r²SCAN+U predicts that O3-NaVO2 has an atomic volume of 10.4 Å3/atom. r2SCAN predicts that Cs2K2OsO4 [C2/m, no. 12] has an atomic volume of 22.1 Å3/atom. r2SCAN predicts that Ni2CoTeO6 [R-3, no. 148] has an atomic volume of 10.4 Å3/atom. rev-vdW-DF2 gives AsOCl3 [P21/m] an atomic volume of 29.7 Å3/atom. r²SCANh gives Ti3O3N2 [Cmcm] an atomic volume of 11.3 Å3/atom. PBE predicts that Li5Mn3Al2O10 [P-1, no. 2] has an atomic volume of 9.0 Å3/atom. PBE predicts that beryllium fluoride (BeF2) [P3121, no. 152] has an atomic volume of 15.1 Å3/atom. Experimentally, BeF2 (P6222) has a volume of 12.43 Å³/atom (diffraction). r²SCAN+U gives CrRuCl6 [P2/c, no. 13] an atomic volume of 23.8 Å3/atom. r2SCAN gives Nb4Ir4Ga5 [P-43m, no. 215] an atomic volume of 17.2 Å3/atom. r²SCANh predicts that Rb2TiTeO6 [R3, no. 146] has an atomic volume of 15.8 Å3/atom. r2SCAN predicts that LiCeNi [Pnma, no. 62] has an atomic volume of 19.3 Å3/atom. r²SCAN+U predicts that Sr2La2CoFeO8 [Pm, no. 6] has an atomic volume of 13.4 Å3/atom. r²SCAN+U gives CoFe5O8 [F-43m, no. 216] an atomic volume of 10.9 Å3/atom. r2SCAN predicts that Co15Ni8B6 [Fm-3m, no. 225] has an atomic volume of 9.6 Å3/atom. PBEsol gives RbNaBa2Cl6 [Fm-3m] an atomic volume of 30.6 Å3/atom. r2SCAN predicts that Ba3LaSb3 [R3c, no. 161] has an atomic volume of 39.3 Å3/atom. r²SCAN+U predicts that MnZr2Cl6 [C2/m] has an atomic volume of 23.6 Å3/atom. r2SCAN predicts that Sr2MnZn2Sb2O2 [I4/mmm, no. 139] has an atomic volume of 19.8 Å3/atom. r²SCAN+U+rVV10 gives Co(OH)3 [P21, no. 4] an atomic volume of 6.8 Å3/atom. r²SCAN+rVV10 predicts that germane (GeH4) [P42/mcm, no. 132] has an atomic volume of 7.5 Å3/atom. r2SCAN predicts that Zr2Pd2GaSb [R3m, no. 160] has an atomic volume of 20.5 Å3/atom. rev-vdW-DF2 gives half-Heusler LiMgSb [F-43m, no. 216] an atomic volume of 24.4 Å3/atom. r²SCAN+rVV10 gives GaTeBr [Pnnm] an atomic volume of 30.8 Å3/atom. PBE+D3 predicts that (S2Cl2)(POCl3) [P1] has an atomic volume of 28.2 Å3/atom. r²SCANh gives Li2AuCl3 [P2/c, no. 13] an atomic volume of 19.5 Å3/atom. r2SCAN predicts that Y12Ru2Cu2Ag3 [Immm] has an atomic volume of 25.7 Å3/atom. r²SCAN+rVV10 predicts that Tl2Ti(BO3)2 [R-3, no. 148] (spin-paired calculation) has an atomic volume of 14.0 Å3/atom. r2SCAN predicts that Mn2WN4 [Fd-3m] has an atomic volume of 10.7 Å3/atom. HSE06 predicts that MgMn2As2 [P-3m1, no. 164] has an atomic volume of 20.2 Å3/atom. r2SCAN predicts that CuFe2CrS5 [Pm, no. 6] has an atomic volume of 18.7 Å3/atom. r²SCAN+rVV10 predicts that AlSbF6 [R-3] has an atomic volume of 12.9 Å3/atom. r2SCAN gives MgZn2P2 [P-3m1, no. 164] an atomic volume of 17.3 Å3/atom.